| Formula | Space group | System | Method | Remark | Result | experiment |
|---|---|---|---|---|---|---|
| half-Heusler TaIrGe | - | - | r2SCAN | - | electron Frohlich coupling 0.221; electron polaron binding 6.7 meV; electron polaron mass 0.30 m_e; hole Frohlich coupling 0.340; hole polaron binding 10 meV; hole polaron mass 0.75 m_e | - |
| BaTe2 | Pnma | - | HSE06 + SOC | - | undoped Seebeck coefficient (a, 600 K) 70 μV/K; undoped Seebeck coefficient (a, 900 K) 87 μV/K; undoped Seebeck coefficient (b, 600 K) -365 μV/K; undoped Seebeck coefficient (b, 900 K) -284 μV/K; undoped Seebeck coefficient (c, 600 K) 646 μV/K; undoped Seebeck coefficient (c, 900 K) 466 μV/K | - |
| magnesium aluminum vanadium oxide Mg$_{2}$AlVO$_{6}$ | R3 | - | r2SCAN | - | static permittivity 20.8 | - |
| Hf-Au-Al compound HfAuAl | F$\bar{4}$3m | - | r2SCAN | signs depend on the cell's orientation | electrons' part of the Pockels coefficient (r41) 2.64 pm/V | - |
| C$_{6}$H$_{12}$Li$_{2}$O$_{12}$S$_{2}$ | P$\bar{1}$ | - | r²SCAN+rVV10 | - | highest phonon frequency 3703 cm-1; highest longitudinal phonon frequency at gamma 3703 cm-1; mean phonon frequency 975 cm-1; Debye temperature of the mean phonon frequency 1870 K; widest phonon gap 1364 cm-1; zero point energy 181.3 meV/atom | - |
| AgCuCr2O4 | P-6m2 | - | r²SCAN+U and HSE06 | - | strongest infrared line 499 cm-1; strongest infrared line's intensity 3137 km/mol; total infrared intensity 4326 km/mol; highest polar longitudinal frequency 758 cm-1 | - |
| gamma-ZrH | - | - | r2SCAN | - | calculated band gap 0.00 eV | - |
| rock salt LaSb | - | - | r²SCAN+rVV10 | - | mean linear thermal expansion (100 K) 7.7 ppm/K; mean linear thermal expansion (200 K) 9.1 ppm/K; mean linear thermal expansion (300 K) 9.4 ppm/K; mean linear thermal expansion (400 K) 9.5 ppm/K; mean linear thermal expansion (500 K) 9.5 ppm/K; mean linear thermal expansion (700 K) 9.5 ppm/K | - |
| copper chromium sulfide CuCrS$_{2}$ | R3m | T = 300 K | r2SCAN | - | lattice thermal conductivity (a) 2.8 W/(m K); lattice thermal conductivity (b) 2.8 W/(m K); lattice thermal conductivity (c) 2.4 W/(m K) | thermal conductivity = 1.1 W/(m K) (polycrystal, 295 K, less the electrons' part, light flash diffusivity with Dulong-Petit heat capacity) |
| mercury zinc telluride HgZnTe$_{2}$ | Pna2$_{1}$ | - | r²SCAN+rVV10 | - | highest phonon frequency 194 cm-1; highest longitudinal phonon frequency at gamma 194 cm-1; mean phonon frequency 106 cm-1; Debye temperature of the mean phonon frequency 203 K; widest phonon gap 21 cm-1; zero point energy 19.7 meV/atom | - |
| Ag2ZnSiS4 | Pc | - | HSE06 | - | electronic permittivity 5.42; refractive index 2.33; birefringence 0.059; reflectance below the gap 0.159; electronic polarisability 23.7 Å³ per formula unit | - |
| CsFeP$_{2}$O$_{7}$ | P2$_{1}$/c | - | r²SCAN+U and HSE06 | - | static permittivity 8.2 | - |